AuAlO2 in R-3m; DFT (r2SCAN); bulk modulus 195 GPa
LiBaAl3N4 (lithium barium aluminum nitride) in I4/m, #87; DFT (r2SCAN); bulk modulus 135 GPa
Ba16GdSc15O40 (barium gadolinium scandium oxide) in Pm, #6; DFT (r2SCAN); bulk modulus 106 GPa
ZrTiSn4 intermetallic in F222, #22; r2SCAN+rVV10; bulk modulus 97 GPa
HoErWB6 (holmium erbium tungsten boride) in Pbam, #55; r2SCAN+rVV10; bulk modulus 223 GPa
Sc3CO2 in C2/c; DFT (r2SCAN); bulk modulus 182 GPa
HKTeZn in P63mc, #186; r2SCAN+rVV10; bulk modulus 29 GPa
Ta2V4O13 in C2/m; DFT (r2SCAN); bulk modulus 151 GPa
Ba4FeMo3O16 (barium iron molybdenum oxide) in P-4, #81; r2SCAN+U; bulk modulus 65 GPa
NiPt2Sn6 intermetallic in P-3m1, #164; DFT (r2SCAN); bulk modulus 102 GPa
NaScHfSe4 (sodium scandium hafnium selenide) in P21/m, #11; DFT (r2SCAN); bulk modulus 33 GPa
LiMgO4P in R3, #146; DFT (r2SCAN); bulk modulus 78 GPa
MnSc2O4 (manganese scandium oxide) in Fd-3m, #227; r2SCAN+U; bulk modulus 157 GPa
CsHf2As3 (cesium hafnium arsenide) in P-3m1, #164; r2SCAN+rVV10; bulk modulus 63 GPa
PdGa2S4 in P2/c; DFT (r2SCAN); bulk modulus 30 GPa
Li4C24O15N4H24Te in P1; r2SCAN+D4; bulk modulus 22 GPa
NiTa2O6 in P321; r2SCAN+U; bulk modulus 226 GPa
Mg5PtV12O36 (magnesium platinum vanadium oxide) in P-1, #2; DFT (r2SCAN); bulk modulus 55 GPa
TiMnAl intermetallic in Cmcm, #63; DFT (r2SCAN); bulk modulus 87 GPa
LuCoB4 (lutetium cobalt boride) in Pbam, #55; DFT (r2SCAN); bulk modulus 226 GPa
Zn(IO3)2 in Pa-3; DFT (r2SCAN); bulk modulus 40 GPa; vs expt.: Zn(IO3)2 (P21): bulk modulus 21.6 GPa (powder, high-pressure X-ray diffraction)
La3O13Si4Y in P-1, #2; DFT (r2SCAN); bulk modulus 95 GPa
AlLiN4Si2 in Pc, #7; r2SCAN+rVV10; bulk modulus 193 GPa
Mg3ZnO4 (magnesium zinc oxide) in Cm, #8; DFT (r2SCAN); bulk modulus 130 GPa
Th10Pt8Sn5 intermetallic in I4/mcm, #140; DFT (r2SCAN); bulk modulus 102 GPa
Cu7HgI7Te in R3m, #160; DFT (r2SCAN); bulk modulus 39 GPa
PrCuAl3 intermetallic in I4mm, #107; DFT (r2SCAN); bulk modulus 89 GPa
Sc14Sn3N13 (scandium tin nitride) in R-3m, #166; r2SCAN+rVV10; bulk modulus 162 GPa
TaNi2Pd intermetallic in P4mm, #99; DFT (r2SCAN); bulk modulus 238 GPa
Bi13Cl8Se4Te12 in R-3m, #166; r2SCAN+rVV10; bulk modulus 24 GPa
Sr2Ag5Zn5 in Pmmm; DFT (r2SCAN); bulk modulus 68 GPa
Hf2CuAu2 intermetallic in I4/mmm, #139; DFT (r2SCAN); bulk modulus 155 GPa